Calculated properties

SnGe (tin germanide) [P63mc, no. 186] was studied in PBEsol, where its unit-cell parameter a equals 4.311 Å, its c lattice constant equals 7.092 Å, its ρ_calc equals 5.567 g/cm^3 and its mean nearest-neighbor separation equals 2.643 Å.
Within PBE, Sc5N4P [C2/m, no. 12] (-1% uniaxial strain along [010]) is found to have a unit-cell parameter a of 10.95 Å, a b lattice parameter of 3.209 Å, a c lattice constant of 8.415 Å, a ρ_calc of 3.992 g/cm^3, a mean nearest-neighbor separation of 2.238 Å and a shortest P–X distance (X in the first shell) of 2.545 Å.
Within PBEsol, Nowotny–Juza lithium zinc nitride is found to have a unit-cell parameter a of 4.859 Å, a ρ_calc of 4.997 g/cm^3, a mean nearest-neighbor separation of 2.104 Å, a shortest N–X distance (X in the first shell) of 2.104 Å and a distance from N to its farthest first-shell neighbor of 2.104 Å. In the lab, it shows a = 4.9 Å and a density of 4.61 g/cm³ (antifluorite type).
intermetallic CuSn [P6/mmm, no. 191] was studied in PBEsol, where its unit-cell parameter a equals 5.348 Å, its c lattice constant equals 4.548 Å, its ρ_calc equals 8.060 g/cm^3, its mean nearest-neighbor separation equals 2.699 Å, its shortest Sn–X distance (X in the first shell) equals 2.674 Å and its distance from Sn to its farthest first-shell neighbor equals 3.088 Å.
IrPtGe2 (iridium platinum germanide) [Pmn21, no. 31] (+0.8% biaxial strain in the (001) plane) was studied in r2SCAN, where its unit-cell parameter a equals 3.711 Å, its b lattice parameter equals 5.596 Å, its c lattice constant equals 6.185 Å, its ρ_calc equals 13.77 g/cm^3, its mean nearest-neighbor separation equals 2.476 Å and its shortest Ir–X distance (X in the first shell) equals 2.489 Å.
HfSi2N4 [Pm] (-1% uniaxial strain along [010]) was studied in LDA, where its unit-cell parameter a equals 7.707 Å, its b lattice parameter equals 3.013 Å, its c lattice constant equals 7.779 Å, its ρ_calc equals 5.857 g/cm^3, its mean nearest-neighbor separation equals 1.778 Å and its shortest Si–X distance (X in the first shell) equals 1.699 Å.
AsTe [Fm-3m, no. 225] (+1% biaxial strain in the (111) plane) was studied in PBEsol, where its unit-cell parameter a equals 5.847 Å, its ρ_calc equals 6.733 g/cm^3, its mean nearest-neighbor separation equals 2.923 Å, its shortest As–X distance (X in the first shell) equals 2.923 Å, its distance from As to its farthest first-shell neighbor equals 2.923 Å and its relative change in the (111) interplanar spacing equals -1.489 %.
W3Mo [P2/m] (-0.75% uniaxial strain along [100]) was studied in PBEsol, where its unit-cell parameter a equals 2.716 Å, its b lattice parameter equals 4.456 Å, its c lattice constant equals 5.230 Å, its ρ_calc equals 17.25 g/cm^3, its mean nearest-neighbor separation equals 2.716 Å and its shortest W–X distance (X in the first shell) equals 2.716 Å.